Computed values

crystal, symmetry, system, functional, remark, result, expt.
HfSi2, I4/mmm, -, DFT-PBE, -, density of states within about 0.2 eV of the Fermi level 0.677 states/eV per atom; mean Fermi velocity 5.360 10⁵ m/s, -
tetragonal Cu2AgPd, "P4/mmm, No. 123", "(001) biaxial strain, ε = +0.75%", DFT-PBEsol, -, "density of states within about 0.2 eV of the Fermi level 0.280 states/eV per atom; mean Fermi velocity 8.411 10⁵ m/s; energy relative to the unstrained cell 0.332 meV/atom; mean in-plane stress, positive in tension 0.624 GPa", -
tetragonal tungsten disilicide, -, -, PET-MAD-S 1.6 (machine-learned potential), -, volume 13.3 Å³ per atom, volume 13.48 Å³/atom (diffraction)
ScNbFe4, P-6m2, at 5 GPa, PET-OMat-S (machine-learned potential), -, volume 12.9 Å³ per atom, -
Hf2Zr2C3N, R-3m, -1.2% biaxial strain in the (0001) plane, DFT (LDA), -, computed band gap 0.00 eV, -
cubic BiSb (bismuth antimonide), "Pm-3m, No. 221", -, PET-OMAD-S (machine-learned potential), -, volume 28.0 Å³ per atom, -
Ba2ZrSnO6, Fm-3m, -0.75% uniaxial strain along [111], PET-OMAD-S (machine-learned potential), -, "energy relative to the unstrained cell 0.545 meV/atom; uniaxial stress, positive in tension -1.634 GPa", -
tetragonal ordered Sn0.2Si0.8C, "I-4m2, No. 119", -, DFT (LDA), -, electron effective mass 0.30 electron masses, -
orthorhombic SnOsSe, "Pmn2_1, No. 31", -, GW (G0W0@PBE), -, computed band gap 0.85 eV, -
CoAgAl2, P4/mmm, spins ferromagnetic, DFT-PBEsol, -, lattice constant a 2.850 Å; lattice constant c 6.702 Å; density 6.733 g/cm³; mean distance to the nearest neighbour 2.540 Å, -
rhombohedral In2O3 (indium sesquioxide), "R-3, No. 148", -, r2SCAN+rVV10, -, shear modulus (Hill average) 65.51 GPa; Young's modulus (Hill average) 170.7 GPa; elastic constant C11 291.8 GPa; elastic constant C12 133.5 GPa; elastic constant C13 82.65 GPa, "In2O3 (phase not stated): Young's modulus 160.03 GPa (film, 298 K, crystallised by plasma bombardment at -800 V bias, on glass, 30 nm indentation depth, nanoindentation)"
orthorhombic Sn2AuNi5, "Amm2, No. 38", -, DFT-PBE, -, density of states within about 0.2 eV of the Fermi level 0.598 states/eV per atom, -
monoclinic Re4KRbAs4, "C2/m, No. 12", "(010) biaxial strain, ε = +1.5%", DFT (LDA), -, longest distance from Re to its first shell of neighbours 2.823 Å, -
monoclinic Al3GaIn2N6, "Cm, No. 8", -, PBE0@PBE, -, computed band gap 3.26 eV, -
orthorhombic Pt4YSrC4, "F222, No. 22", -, MACE-MPA-0 (machine-learned potential), doubtful: it relaxed to a cell whose proportions differ from the given one's by over 8%; without LO-TO splitting, highest zone-center phonon 512 cm⁻¹, -
tetragonal AlGa2Y2N5, "I-4m2, No. 119", -, PET-OMAD-S (machine-learned potential), -, volume 13.5 Å³ per atom, -
SnS2 (tin(IV) sulfide), -, sheet, DFT (LDA), -, lowest optical phonon at the zone centre (negative if imaginary) 197.4 cm⁻¹, -
trigonal Al3Ga2BSb6, "P3m1, No. 156", -, PET-OMAD-S (machine-learned potential), -, bulk modulus 54 GPa, -
trigonal Zn2MgO3, "P3m1, No. 156", -, SCAN, -, computed smallest direct gap 1.620 eV, "Zn2MgO3 (alloy, P63mc): band gap 3.99 eV (film, optical transmission)"
tetragonal ordered RuGe0.5Si0.5, "P4/mmm, No. 123", "(110) biaxial strain, ε = +2%", DFT-PBE, -, volume 13.7 Å³ per atom, -
tetragonal LuNi2B2C (lutetium nickel borocarbide), "I4/mmm, No. 139", "(001) biaxial strain, ε = +3%", CHGNet 0.3.0 (machine-learned potential), -, "energy relative to the unstrained cell 9.904 meV/atom; mean in-plane stress, positive in tension 4.717 GPa", -
SrEu2In4Sn, Cmcm, -, PBE+U, -, largest spin moment on one atom 6.760 μB, -
hexagonal YP (yttrium monophosphide), "P6_3/mmc, No. 194", -, DFT-PBE, -, volume 28.0 Å³ per atom, YP (Fm-3m): volume 22.69 Å³/atom (diffraction)
monoclinic PdPtSi2, "P2_1/m, No. 11", -1% strain applied along the [100] axis, DFT-PBE, -, density of states within about 0.2 eV of the Fermi level 0.234 states/eV per atom, -
orthorhombic nickel germanide, "Pnma, No. 62", "(001) biaxial strain, ε = +1%", vdW-DF-C09, -, volume 13.5 Å³ per atom, unstrained NiGe (Pnma): volume 13.40 Å³/atom (diffraction)
rhombohedral LiAgSbNbO6, "R3, No. 146", -, DFT-PBE, -, density 6.038 g/cm³; mean distance to the nearest neighbour 2.028 Å; lattice constant a 5.401 Å; lattice constant c 13.89 Å; mean distance from the Ag site to its 3 nearest neighbours 2.305 Å, -
cubic Ag6Mo, "Fm-3m, No. 225", -1.5% strain applied along the [111] axis, DFT-PBEsol, -, magnetic moment 0.57 μB per atom, -
trigonal VWHfC3, "P-3m1, No. 164", at p = 15 GPa, DFT-PBEsol, -, density of states within about 0.4 eV of the Fermi level 0.408 states/eV per atom, -
β-zirconium, "Im-3m, No. 229", -, MEAM (force field), -, energy relative to the hcp structure 18.93 meV/atom, -
NaLaTi2O6, Amm2, -, MACE-MPA-0 (machine-learned potential), -, lowest optical phonon at the zone centre (negative if imaginary) 44.33 cm⁻¹, -
orthorhombic NiCoSi2, "Pmm2, No. 25", -1.5% strain applied along the [001] axis, DFT-PBE, -, density of states within about 0.2 eV of the Fermi level 0.377 states/eV per atom; mean Fermi velocity 3.874 10⁵ m/s; spin polarisation near the Fermi level -26.30 %; largest spin moment on one atom 0.323 μB, -
wurtzite boron phosphide, "P6_3mc, No. 186", at p = 10 GPa, DFT-PBEsol, without LO-TO splitting, highest zone-center phonon 852 cm⁻¹, "BP (zinc blende, F-43m) at ambient pressure: highest zone-centre phonon 794 cm⁻¹ (300 K, Raman scattering)"